First-principles data

(101̄0)-oriented Ge₆Mn₆Sm surface (P6/mmm) by RPBE -> ΔE_CO* (RPBE) -1.61 eV, ΔE_COOH* (RPBE) -1.50 eV, E_ads(CO) − E_ads(COOH) (RPBE) -0.11 eV
BiCrMgO₅ (P2₁/c) by HSE -> calculated direct band gap 1.98 eV, calculated band gap in the presence of spin-orbit coupling 1.91 eV
CuNi₈O₁₆Zn₇ (C2/m) by HSE -> net magnetization 0.00 μB/atom
alpha-NaO₃V by HSE -> calculated direct band gap 4.90 eV; vs experiment: band gap = 3.1 eV (powder, 295 K, diffuse reflectance)
Co₂GaGe₂ (P3̄m1) by revTPSS -> volume per atom 13.3 Å³ per atom
NiPdSi (P-62m), (11-21) surface by r²SCAN -> E_ad of H using r²SCAN -0.74 eV, E_ad of S using r²SCAN -1.72 eV, r2SCAN-calculated ΔΔE_ads(H − S) 0.98 eV
NOs₂Zr₄ (Fd3̄m) by r²SCAN -> bulk modulus B 204 GPa
Sb2F7 (P21/m) by r²SCAN -> E_form -2.49 eV/atom
LiCu2F5 (Cmcm) by r²SCAN -> shear modulus μ 22 GPa, Young's modulus of elasticity 58 GPa
GeSi₃Ti₂ (Pmmn) by GGA-PBEsol -> shear modulus μ 106 GPa, Young's modulus of elasticity 252 GPa
Al₂₄FeGa₇N₃₂ (Cm) by r²SCANh -> volume per atom 10.6 Å³ per atom
O₇Si₂Tm₂ (C2/m) by HSE -> volume per atom 12.6 Å³ per atom; vs experiment: volume = 12.69 Å³/atom (293 K, diffraction)
LTO La₂NiO₄ by r²SCAN -> E_form -2.97 eV/atom
AuBi₂O₄Pr (P4/mmm) by G0W0@r²SCAN (remark: 4f levels left out) -> calculated electronic energy gap E_g in the G0W0 approximation 1.80 eV
Ge₂HfO₆ (Pbcn) by HSE -> calculated direct band gap 5.01 eV, calculated band gap in the presence of spin-orbit coupling 5.01 eV, mass per unit volume 7.88 g/cm³, energy above the lowest-energy combination of other phases 38 meV per atom
(112̄0)-oriented Mo₃Nb₃SiSn surface (R3) by r²SCAN -> surface energy 2.44 J/m^2
SbSi₂Ti₅ (I4/mcm), Co interstitial defect (Coᵢ) by GGA-PBEsol -> E_b of one added Co atom -0.70 eV, effective volume of one added cobalt atom 11.3 Å3, total magnetic moment of the cell with one extra Co atom relative to the pristine cell 0.00 μ_B
CsCl-type CaPd (Pm-3m) by r²SCAN -> E_form -0.66 eV/atom
SmCu2Al (Pnma) by r²SCAN -> volume per atom 17.9 Å³ per atom
wurtzite-stannite Cu2ZnGeS4 (Pmn21) by a calculation of effective masses (r²SCAN on HSE06+D3's structure, without spin-orbit coupling) -> splitting between the top two valence bands at the VBM 0.22 eV
Cr₅Rh (P4/mmm) by r²SCAN -> mass per unit volume 7.59 g/cm³, energy above the lowest-energy combination of other phases 79 meV per atom, E_coh per atom 3.78 eV/atom, Fermi-level density of states 0.69 per eV per atom
O₆SnTi₂ (P3̄1m) by r²SCAN+U+rVV10 -> mass per unit volume 5.35 g/cm³, energy above the lowest-energy combination of other phases 41 meV per atom
CdMg₇S₂₄Zn₁₆ (Pm) by r²SCANh -> volume per atom 20.7 Å³ per atom
Sb2Si3O9 (P63/m) by HSE -> calculated bandgap energy 5.52 eV